Calculated properties

| crystal | space group | system | method | remark | result | lab value |
|---|---|---|---|---|---|---|
| LiCa<sub>2</sub>PSe | P4/mmm | biaxial ε<sub>∥</sub> = -1.5%, (001) plane | DFT-HSE06 | - | calculated direct band gap 2.070 eV | - |
| B<sub>3</sub>P<sub>2</sub>Sb | P-4m2 | - | r2SCANh | - | calculated direct band gap 0.854 eV | - |
| GeTiO4 | C2221 | on the lattice of GeSiO4 | DFT-HSE06 | - | calculated direct band gap 5.988 eV | - |
| ScInS<sub>2</sub> | R3m | - | rev-vdW-DF2 | - | calculated direct band gap 1.436 eV | - |
| MgZn3Se4 | P3m1 | on the lattice of MgZn3S4 | evGW0@r2SCAN | - | calculated direct band gap 3.731 eV | - |
| SrCaZn2Cl8 | I-4 | +5.4% shear strain between [001] and [110] | DD-PBE0 | - | calculated direct band gap 7.349 eV | - |
| Ga<sub>4</sub>BAs<sub>5</sub> | I-4m2 | [100] axis strained uniaxially by -2% | revPBE0 | - | calculated direct band gap 1.765 eV; energy relative to the unstrained structure 3.767 meV/atom; σ<sub>uniaxial</sub> (tensile > 0) -2.898 GPa | - |
| trizinc divanadate (Zn<sub>3</sub>V<sub>2</sub>O<sub>8</sub>) | P-1 | - | HISS | - | calculated direct band gap 5.226 eV; directionally averaged hole effective mass (harmonic mean) 1.991 m₀; shear modulus (VRH average) 33.93 GPa; E<sub>Hill</sub> 88.75 GPa; VRH Poisson's ratio 0.308; longitudinal sound velocity v<sub>l</sub> (polycrystalline) 5.268 km s⁻¹ | Zn3V2O8 (Cmce): band gap 2.96 eV (powder, UV-vis absorption edge with integrating sphere) |
| Pb<sub>3</sub>ZnSTe<sub>2</sub>Se | Pm | +2.4% strain along the [001] axis, no transverse cell relaxation | DFT-HSE06 | - | calculated direct band gap 1.387 eV; energy relative to the unstrained structure 2.316 meV/atom; σ<sub>uniaxial</sub> (tensile > 0) 0.933 GPa | - |
| AgSbF4 | P4/mmm | - | DFT-r2SCAN | - | calculated direct band gap 2.392 eV | - |
| SrZnF4 | I41/a | - | PBEsol+D3 | - | calculated direct band gap 5.090 eV | - |
| Mg3NSb | Pm-3m | at 15 GPa | DFT-r2SCAN | - | calculated direct band gap 1.191 eV | Mg3NSb (Pm-3m): smallest direct gap 1.3 eV (film, 295 K, optical absorption onset) |
| MgPtO3 | Cmcm | - | DD-RSH-CAM | - | calculated direct band gap 4.507 eV | - |
| SrAg<sub>6</sub>F<sub>8</sub> | R-3 | +3% strain along the [1-100] axis, no transverse cell relaxation | DFT-HSE06 | - | calculated direct band gap 2.489 eV | - |
| Cd4ZnSeTe4 | R3m | - | r2SCANh | - | calculated direct band gap 1.389 eV | - |
| ScInAl<sub>2</sub>N<sub>4</sub> | C2/m | - | WC | - | calculated direct band gap 2.034 eV | - |
| As2SSe2 | R-3m | - | DFT (LDA) | - | calculated direct band gap 0.475 eV | - |
| Sr<sub>2</sub>YAgTe<sub>4</sub> | P2/m | - | DD-RSH-CAM | - | calculated direct band gap 1.732 eV | - |
| HgCdZn<sub>2</sub>Te<sub>4</sub> | P-4m2 | - | PBE0 | - | calculated direct band gap 1.982 eV | - |
| Ag<sub>2</sub>CuSbS<sub>4</sub> | I-42m | - | DFT-HSE06 | - | calculated direct band gap 0.682 eV | - |
| baria (BaO) | F-43m | - | GW (G0W0@PBEsol) | - | calculated direct band gap 4.852 eV | BaO (NaCl type, Fm-3m): smallest direct gap 3.98 eV (single crystal, 2 K, direct gap at X point) |
| Cs2SrMgBi2 | P-4m2 | - | TASK | - | calculated direct band gap 2.196 eV | - |
| gold monosulfide (AuS) | C2/m | biaxial ε<sub>∥</sub> = -2.25%, (100) plane | HSE06+D3 | doubtful | calculated direct band gap 2.322 eV | - |
| Na<sub>2</sub>PbI<sub>4</sub> | Cmmm | biaxial ε<sub>∥</sub> = -2.4%, (001) plane | TASK | - | calculated direct band gap 4.251 eV | - |
| Cs<sub>3</sub>RbNa<sub>2</sub>Sb<sub>2</sub> | P3m1 | - | DFT-r2SCAN | - | calculated direct band gap 0.805 eV | - |
| SrCa<sub>2</sub>As<sub>2</sub> | P-3m1 | biaxial ε<sub>∥</sub> = +1.2%, (0001) plane | r2SCAN+D3(BJ)-ATM | - | calculated direct band gap 2.237 eV | - |
| Be<sub>2</sub>STe | I-42d | +3.6% biaxial (001) strain at constant perpendicular cell length | DD-RSH-CAM | - | calculated direct band gap 3.225 eV | - |
| β-Ga2O3 | C2/m | - | DFT-r2SCAN | - | calculated direct band gap 3.052 eV | smallest direct gap 4.9 eV (β, ARPES) |
| argutite (germanium(IV) oxide) | - | [001] axis strained uniaxially by -1% | DFT (LDA) | - | calculated direct band gap 1.506 eV | unstrained GeO2 (rutile, P42/mnm): band gap 4.68 eV (10 K, optical absorption) |
| Sn2Sc2Te5 | P-3m1 | - | DFT-HSE06 | - | calculated direct band gap 0.860 eV | - |
| Mg<sub>2</sub>Zn<sub>3</sub>STe<sub>4</sub> | R3m | biaxial ε<sub>∥</sub> = +1%, (11-20) plane | DFT-HSE06 | - | calculated direct band gap 2.011 eV | - |
| BaSeBr | Immm | at the lattice parameters of BaSBr | DFT-HSE06 | - | calculated direct band gap 2.845 eV | - |